Computed values

formula  space group  case  theory  remark  result  experimental value
Al4 Cu3 Pt1  P4/mmm  -  MACE-MPA-0 (machine-learned potential)  without LO-TO splitting  top zone-centre optical mode 355 1/cm  -
K2 Mg1 Na2 P4 Zn3  Fmm2  +3% uniaxial strain along [100], other dimensions held  HSE06  -  avg. NN distance rNN 2.726 Å; shortest P–neighbor distance in the first coordination shell 2.460 Å; maximum distance from P to its first-shell neighbors 2.608 Å  -
Ca1 Te4 Tl2  Cccm  -  AM05  -  D(E) averaged from about 0.4 eV below to about 0.4 eV above EF 0.232 states/eV per atom  -
Br1 H2 I3 Tl2  Fmm2  -1% biaxial strain in the (001) plane  PBEsol  -  volume 30.2 Å^3/atom  -
Nb1 Pd1 Ti2  Fm-3m  -  PBEsol  -  enthalpy of formation -0.30 eV per atom  -
Sc2 Se1 Si1  R-3m  -  PBEsol  -  bulk resistivity at room temperature 22.9 micro-ohm cm  -
Sr4 Te3  R-3m  -  r2SCAN+rVV10  -  volume 40.7 Å^3/atom  -
Al3 Ga2 Hf1  P-4m2  -  r2SCAN  -  D(E) averaged from about 0.2 eV below to about 0.2 eV above EF 0.344 states/eV per atom  -
γ-magnesium orthogermanate  -  -  SCAN  doubtful: the pseudopotential, basis or grid may have caused an error  volume 10.0 Å^3/atom  volume 10.01 Å³/atom (diffraction)
S1 Sn1 Y2  R-3m  -  LDA  -  wavenumber of the lowest-lying optical phonon at the Brillouin zone centre (negative if imaginary) 104.2 1/cm  -
S3 Te4 Zn7  Imm2  -  r2SCAN+SOC  doubtful: it includes the strain energy of another functional's geometry  enthalpy of formation -0.69 eV per atom  -
Bi1 Ir1 S1  P213  -  PET-MAD-S 1.6 (machine-learned potential)  -  mean phonon thermal conductivity κph at a temperature of 300 K 23.14 W/m·K; direction-averaged lattice contribution to the thermal conductivity at 300 K with every element isotopically pure 23.26 W/m·K  -
Ca1 Cu1 Ga1 Sr1  Amm2  -  HISS  -  theoretical band gap Eg 0.00 eV  -
C1 Mo2 N3 Nb2  P3m1  -  PBEsol+DMFT  -  largest screened d-shell local moment in the paramagnetic phase 0.069 μB; maximum short-time (τ = 0) d-shell moment 1.685 μB; mass enhancement factor 1.089  -
Cu1 Lu1 Se2  C2/m  -  r2SCAN  without LO-TO splitting  top zone-centre optical mode 211 1/cm  -
Au2 Rb2 S1 Se3  Amm2  -  r2SCAN  -  CBM effective mass 0.67 m_e  -